Computed values

Cl6InNiRb (space group P312, trigonal) was studied in MACE-MPA-0 (machine-learned potential), where its C44 equals 5.83 GPa, its νH equals 0.282, its polycrystalline longitudinal elastic wave velocity vl equals 3.126 km/s, its transverse wave speed cT in a polycrystalline solid equals 1.724 km/s and its Debye temperature derived from elastic moduli equals 182.1 K.

AlLaZn (space group C2/m, monoclinic) was studied in BEEF-vdW, where its mean atomic volume equals 23.5 Å³/atom.

A Ru_{Co} center (14-fold site) in Co5Si3U (space group P4/mmm, tetragonal) (Ru doping level: 5%) was studied in DFT (r2SCAN), where its electronic density of states near the Fermi level (within about 0.4 eV) equals 0.579 states/eV per atom, its DOS spin polarization near EF equals 43.57 %, its total spin magnetic moment of the cell equals 29.05 Bohr magnetons and its largest single-site spin moment (m_max) equals 1.880 Bohr magnetons.

Within DFT (r2SCAN), a Se_{P} center in AlCr6P (space group Pm-3, cubic) (on 1 of 4 sublattice sites) is found to have a substitutional energy of 2.16 eV.

The (100) surface plane of As3Ga2In (space group C2, monoclinic) (film thickness 18.4 Å) was studied in r2SCAN+D3(BJ)-ATM, where its surface energy per unit area equals 0.76 J m⁻².

AgGeYb (space group P-62m, hexagonal) was studied in HSE12, where its mean atomic volume equals 21.8 Å³/atom. Measurements on it find a volume of 19.81 Å³/atom (diffraction).

A La_{Sn}^× center in AgLa5Sn2 (space group I4/mmm, tetragonal) (relative to the pure elements, supercell of 32 atoms) was studied in DFT (PBEsol), where its ΔEf equals 2.48 eV.

The (100) surface plane of AlCu2Ni (space group I-4m2, tetragonal) (film thickness 3.6 Å) was studied in hybrid DFT (HSE06), where its WF equals 4.37 eV.